First-principles data

According to PBE, Li₂TaNbO₆ (space group P4/mmm) (remark: doubtful: it includes the strain energy of another functional's geometry) has a formation energy per atom of -2.48 eV atom⁻¹. According to PBEsol, cobalt(II) fluoride (space group P4₂/mnm) has a Debye temperature from elastic constants of 324.2 K. As measured, it has a Debye temperature of 422.5 K (rutile, 298 K, from elastic constants, from Hill average sound velocities at room temperature, ultrasonic pulse). At the PET-OMat-S (machine-learned potential) level, Fe₂PdMn (space group P3m1) (remark: not the ground state) shows a polycrystalline shear modulus in the Voigt-Reuss-Hill approximation of 64.20 GPa, an E_Hill of 157.8 GPa, a C11 of 200.9 GPa, a C12 of 59.71 GPa, a C13 of 31.30 GPa and a C33 of 227.9 GPa. At the PBEsol level, Al₃GaP₄ (space group P4̄3m) (under uniaxial strain of -0.75% in the [001] direction) (remark: without LO-TO splitting) shows an ω_max(Γ) of 435 cm-1. At the MACE-MPA-0 (machine-learned potential) level, GdCo₂Si₂ (space group I4/mmm) (under uniaxial strain of +2.4% in the [001] direction) shows an average volume per atom of 15.1 Å^3/atom. At the PBEsol level, L12 FeNi3 (space group Pm-3m) shows an average volume per atom of 10.6 Å^3/atom. In the lab, it shows a volume of 11.14 Å³/atom (diffraction). At the PBE0 level, Sc₂Ge₂S₅ (space group P3̄m1) shows a computed lowest direct band-gap energy E_dir of 2.060 eV. At the PBEsol level, HfZrN₂ (space group P6̄m2) (biaxial ε∥ = -1.2%, (0001) plane) shows a lattice parameter a of 3.104 Å, a c-axis length of 5.446 Å, a ρ of 10.88 g/cc, a mean nearest-neighbor separation of 2.244 Å, a shortest Hf–neighbor distance in the first coordination shell of 2.237 Å and a maximum first-shell Hf–neighbour separation r_max of 2.237 Å. At the PBEsol level, Cd5Zn2SSe6 (space group R3m) (+4.5% biaxial strain in the (10-10) plane) shows an average volume per atom of 27.0 Å^3/atom. According to r2SCAN+rVV10, Zr₃Ti₂Si₃ (space group P6₃/mcm) has a near-Fermi-level density of states (DOS, window half-width ≈ 0.4 eV) of 0.538 states/eV per atom. At the CHGNet 0.3.0+D3(BJ) (machine-learned potential) level, BaCaTi₂O₆ (space group P4/mmm) (biaxial ε∥ = +3%, (001) plane) shows an average volume per atom of 12.7 Å^3/atom. At the PBEsol level, beta-tin telluride (biaxial ε∥ = -1%, (001) plane) shows an elastic strain energy of 2.960 meV/atom and an average of the two in-plane principal stresses (tension taken as positive) of -1.454 GPa.